DFT results

Formula  Symmetry  System  Theory  Remark  net magnetic moment μ [μB/atom]  expt.
double perovskite Ca2CrSbO6  -  -  HSE12s  -  0.3  saturation moment per atom = 0.236 μB (powder, 5 K, magnetometry)
cubic Ta-Rh-Co-Zn compound TaRhCoZn  F-43m  (110) facet, 8.5 Å film  DFT-PBEsol  -  0.0  -
FePt3  P63/mmc  (0001) surface, 8.9 Å film  DFT-PBEsol  -  1.0  -
Ti2NbC (titanium niobium carbide)  -  (100)-cut slab, about 10 Å thick (on the ordered crystal's own axes), with Cr for the outermost Ti  hybrid DFT (HSE06)  -  0.4  -
Y4HfTiIr2Si4  I-42m  -  SOGGA  doubtful  0.0  -
hexagonal GdPtP (gadolinium platinum phosphide)  P-6m2  -  DFT (r2SCAN)  -  2.4  -
monoclinic Pt2Fe3Si2 (platinum iron silicide)  C2/m  -  DFT-PBEsol  -  0.9  -
rhombohedral MgCoO3 (magnesium cobalt oxide)  R-3  -  r2SCAN+rVV10  -  0.2  -
TiVAl2  P4/mmm  (110) surface, 3.8 Å film  r2SCAN+rVV10  -  0.2  -
Heusler TiCo2Sn  Fm-3m  (110) surface, 8.5 Å film  DFT-PBEsol  -  0.2  -
tetragonal ErTiGe (erbium titanium germanide)  P4/nmm  (001) facet, 7.6 Å film  optPBE-vdW  -  0.7  -
monoclinic MnS6F2  C2/m  atomically thin sheet, 2 layers  DFT (LDA)  not the ground state  0.6  -
orthorhombic USeTe  Pnma  (110) facet, 5.5 Å film  DFT (LDA)  -  0.7  -
trigonal Co-Pt-Ni compound CoPt2Ni9  P-3m1  -  hybrid DFT (HSE06)  -  1.0  -
orthorhombic IrF4 (iridium tetrafluoride)  Fdd2  (010) facet, 11.9 Å film  DFT (r2SCAN)  -  0.4  -
orthorhombic CrMnO2F2  Cmmm  -  HSEsol  -  1.2  -
monoclinic Mn-Fe-Pd-Co compound MnFe2PdCo2  P2/m  -  DFT-PBEsol  -  2.2  -
cubic VMnCoSi (vanadium manganese cobalt silicide)  F-43m  (110) facet, 7.9 Å film  DFT (r2SCAN)  doubtful  0.1  -
rhombohedral RbRuF6 (rubidium hexafluororuthenate(V))  R-3m  -  DFT (r2SCAN)  -  0.4  -
tetragonal Ti-Fe-Co compound TiFe2Co5  I4/mmm  (100) facet, 9.6 Å film  optPBE-vdW  doubtful  1.5  -
triclinic BaSr2CrF8 (barium strontium chromium fluoride)  P-1  (110) facet, 3.5 Å film  PBEsol+SOC  -  0.3  -
Mn2FePtNi8  Cm  -  DFT-PBEsol  -  1.2  -
trigonal LaNiO6I  P312  (11-20) facet, 7.8 Å film  HSE12s  -  0.1  -
tetragonal Fe-Co-Pt-Ni compound Fe2CoPt2Ni  P4mm  (110) facet, 5.6 Å film  DFT (r2SCAN)  -  1.7  -
B2 GdAl  -  (110) facet, 5.1 Å film  rMS-RPBEl  -  3.9  -
Ni7Zn3  C2/m  (110) surface, 10.3 Å film  HSE12s  -  0.6  -
rhombohedral Fe-Pt-Ni compound FePt2Ni2  R3m  (11-20) facet, 5.3 Å film  DFT-PBEsol  -  1.0  -
tetragonal Co-Ni-Cu compound CoNiCu  P4/nmm  (100) facet, 3.7 Å film  r2SCAN+SOC  -  0.9  -
trigonal Li2IrBr6 (lithium iridium bromide)  P-31m  -  HSE06+D3(BJ)  -  0.1  -
CaVO3 (calcium vanadium oxide)  -  (100)-cut slab, about 8 Å thick  HSE12s  -  0.2  -
orthorhombic CoTeMoO6  P21212  -  PBEsol+SOC  not the ground state  0.3  -
hexagonal Co-Ni compound Co4Ni3  P63/m  (0001) facet, 9.9 Å film  DFT (r2SCAN)  -  1.4  -